spinel Cr2ZnS4 was studied in vdW-DF3-opt2 (remark: in its own antiferromagnetic order), where its net moment equals 0.0 μB per atom. Measurements on it find a saturation moment per atom of 0.8571 μB (single crystal, in a saturating field, 1.5 K, pulsed-field magnetisation).
Within PBE+D3, spinel V2CuS4 (remark: in its own antiferromagnetic order) is found to have a net moment of 0.0 μB per atom.
Within AM05, Ru4LaP12 (Im-3, no. 204) is found to have a net moment of 0.0 μB per atom.
Cr2Sr3O8 (R-3m, no. 166) was studied in revPBE, where its net moment equals 0.2 μB per atom. In experiments on Cr2Sr3O8 (monoclinic, orbitally ordered, C2/c), the saturation moment per atom is 0.1515 μB (single crystal, in a saturating field, 1.5 K, pulsed high-field magnetisation).